formula  symmetry  case  method  result  expt.
monoclinic Ag₂CO₃  -  +2% uniaxial strain along [001]  r2SCAN  calculated minimum direct band gap 1.537 eV  -
YLuZn2P2O2  P2/m  -  HSE06  calculated minimum direct band gap 1.906 eV; median energy of optical transitions 5.586 eV  -
SbInO3  Pnma  +1.2% shear strain between [010] and [001]  HSE06  calculated minimum direct band gap 3.038 eV; E(ε) − E(0) 0.504 meV atom⁻¹; shear stress component 0.993 GPa  -
H₄Si  #217  -  RS-DDH  calculated minimum direct band gap 10.57 eV  -
monoclinic CaGe₂O₅  -  +3.6% shear strain between [100] and [010]  PBEsol0  calculated minimum direct band gap 5.298 eV  -
indium hafnium oxide In₂Hf₂O₇  #12  on the lattice of Ga2Hf2O7  r2SCAN+rVV10  calculated minimum direct band gap 1.858 eV  -
Be₂Cd₄HgMgTe₈  #44  +3.6% shear strain between [001] and [010]  r2SCAN  calculated minimum direct band gap 1.244 eV  -
Sr2Ag2PSb  P-6m2  at 2 GPa  HSE06  calculated minimum direct band gap 0.409 eV  -
Ag₃C₄CuN₄S₄  #1  -  HSE06  calculated minimum direct band gap 3.771 eV  -
Ag₂GeS₂Se₂Sr  #1  -3% biaxial strain in the (010) plane, other dimensions held  GW (G₀W₀@HSE06)  calculated minimum direct band gap 1.292 eV  -
C4H12I4N2  P-1  at 6 GPa  r2SCAN  calculated minimum direct band gap 1.837 eV  -
As₆B₇N  #119  on the lattice of B7NP6  HSE06  calculated minimum direct band gap 0.646 eV  -
Ag₂HfS₂Se  #12  -1% uniaxial strain along [010]  HSE06  calculated minimum direct band gap 2.147 eV; E(ε) − E(0) 0.500 meV atom⁻¹; axial stress under uniaxial loading (tensile positive) -0.673 GPa  -
ZnB2SiO6  R-3  on the lattice of NiB2SiO6  PBEsol  calculated minimum direct band gap 5.513 eV  -
barium gallium niobium oxide Ba₂GaNbO₆  #123  -2.4% uniaxial strain along [100]  DD-RSH-CAM  calculated minimum direct band gap 3.510 eV  -
C₃₈H₂₂  #14  at 2 GPa  DD-r2SCANH  calculated minimum direct band gap 2.276 eV  -
C5H3At2N  Fmm2  on the lattice of C5H3I2N  DD-PBE0  calculated minimum direct band gap 4.502 eV  -
Ag4Ge2S4TeSe  Cm  +1% biaxial strain in the (001) plane  PBEsol  calculated minimum direct band gap 0.263 eV  -
calcium lanthanum lead oxide CaLa₂PbO₆  #148  -  DD-r2SCANH  calculated minimum direct band gap 5.382 eV  -
NaO₃Sb  #63  +2% uniaxial strain along [010]  HSE06@PBE  calculated minimum direct band gap 2.372 eV  unstrained NaO3Sb (ilmenite, R-3): band gap 3.6 eV
Al₅As₄In₂P₃  #160  -  HSE06  calculated minimum direct band gap 1.822 eV  -
GeSn₄Te₅  #79  +3% biaxial strain in the (001) plane, other dimensions held  HSE06  calculated minimum direct band gap 0.879 eV  -
Tl2S  P-3m1  -  HSE06  calculated minimum direct band gap 0.862 eV  Tl2S (R-3): band gap 1.2 eV
AlIn₅P₅Sb  #25  +2% uniaxial strain along [100]  HSE06  calculated minimum direct band gap 0.871 eV  -
strontium platinum oxide SrPtO₃  #182  on the lattice of CaPtO3  HSE06  calculated minimum direct band gap 4.250 eV; hole effective mass m_h* harmonically averaged over directions 1.879 m_e  -
A-type O₃Y₂  #164  -  PBEsol  calculated minimum direct band gap 4.600 eV  O3Y2 (Ia-3): band gap 5.6 eV (approximate)
GeSe₂  #122  +2.4% biaxial strain in the (001) plane  DD-r2SCANH  calculated minimum direct band gap 3.186 eV  unstrained GeSe2 (P21/c): band gap 2.74 eV (at an unstated temperature)
N₂OTaY  #99  -  rSCAN  calculated minimum direct band gap 1.695 eV  N2OTaY (alloy, Pnma): band gap 2.1 eV (diffuse reflectance)
hexagonal delafossite CuO₂Sc  -  +2.4% shear strain between [1-100] and [11-20]  DD-r2SCANH  calculated minimum direct band gap 4.048 eV  unstrained CuO2Sc (3-layer polytype, R-3m): optical gap 3.88 eV (powder, UV-vis absorption spectra)
rubidium potassium copper antimonide RbK₂Cu₃Sb₂  #166  on the lattice of RbK2Cu3As2  HSE06  calculated minimum direct band gap 1.692 eV; arithmetic mean of the Voigt and Reuss shear moduli 16.01 GPa; Hill Young's modulus E_H 41.94 GPa; C11 54.13 GPa; C12 26.12 GPa; C13 26.50 GPa  -
magnesium indium tin oxide MgIn₂SnO₆  #164  on the lattice of MgGa2SnO6  evGW0@r2SCAN  calculated minimum direct band gap 2.740 eV; median energy of optical transitions 10.65 eV  -
C₇H₉NO₂S  #1  -  revM11  calculated minimum direct band gap 10.57 eV  -